1. Ba2 In1 Te5 Y1 (Cmc2<sub>1</sub>, No. 36): r2SCAN0 volume 37.0 Å³ per atom [measured: volume 35.49 Å³/atom (153 K, diffraction)]
2. B11 TiAg: r2SCAN meta-GGA volume 17.1 Å³ per atom [measured: TiAg (P4/mmm): volume 17.17 Å³/atom (diffraction)]
3. hexagonal MnPtGa: revPBE volume 15.5 Å³ per atom [measured: volume 15.08 Å³/atom (diffraction)]
4. ThSi2-type barium digermanide: rVV10 volume 29.3 Å³ per atom [measured: volume 27.76 Å³/atom (diffraction)]
5. sylvanite (AgAuTe<sub>4</sub>): AM05 volume 27.3 Å³ per atom [measured: volume 27.76 Å³/atom (diffraction)]
6. Cs1 Gd1 Te3 Zn1 (Cmcm, No. 63): r2SCANh volume 37.4 Å³ per atom [measured: volume 35.98 Å³/atom (153 K, diffraction)]
7. CdI2-type TiCl2 (P-3m1): RPBE volume 27.6 Å³ per atom
8. thallium vanadium sulfide (I-43m, No. 217): vdW-DF3-opt2 volume 26.5 Å³ per atom [measured: volume 26.41 Å³/atom (diffraction)]
9. Mg2Pb (Fm-3m): LAK volume 27.8 Å³ per atom [measured: volume 26.62 Å³/atom (diffraction)]
10. AuCu3-type uranium trialuminide: LAK volume 20.1 Å³ per atom [measured: volume 19.23 Å³/atom (diffraction)]
11. Eu3Fe5O12 (Ia-3d): HSE06+D3 volume 11.9 Å³ per atom [measured: volume 12.20 Å³/atom (diffraction)]
12. Nb1 Ni2 Sn1 (Fm-3m, No. 225): DFT-LDA volume 13.9 Å³ per atom [measured: volume 14.58 Å³/atom (diffraction)]
13. 1T-platinum(IV) sulfide: DFT (PBE) (remark: it relaxed far from the starting structure) volume 24.0 Å³ per atom [measured: volume 18.26 Å³/atom (diffraction)]
14. full-Heusler Co<sub>2</sub>FeGe: vdW-DF2 volume 12.8 Å³ per atom
15. dicalcium cuprate (Immm, No. 71): LAK volume 12.7 Å³ per atom [measured: volume 12.56 Å³/atom (diffraction)]
16. delafossite PdCrO<sub>2</sub>: MS2 volume 11.1 Å³ per atom
17. Cs2 Pd1 Se8 (I4<sub>1</sub>/acd, No. 142): r2SCAN meta-GGA volume 34.6 Å³ per atom
18. Ge1 Na2 S4 Sr1 (R3c, No. 161): r2SCANh volume 23.3 Å³ per atom [measured: volume 23.15 Å³/atom (296 K, diffraction)]
19. tetragonal LaC2 (I4/mmm): LAK volume 17.7 Å³ per atom [measured: volume 16.95 Å³/atom (diffraction)]
20. rock-salt titanium mononitride: optB88-vdW volume 9.6 Å³ per atom [measured: volume 9.49 Å³/atom (diffraction)]
21. Ag2GeS3 (Cmc21): r2SCAN meta-GGA volume 22.4 Å³ per atom [measured: volume 22.06 Å³/atom (diffraction)]
22. manganese germanium diarsenide (I-42d, No. 122): r2SCAN+D4 volume 23.2 Å³ per atom
23. FeSi-type RuGe: r2SCAN meta-GGA volume 14.3 Å³ per atom
24. cubic gadolinium(III) oxide: optB86b-vdW volume 15.7 Å³ per atom [measured: volume 15.70 Å³/atom (diffraction)]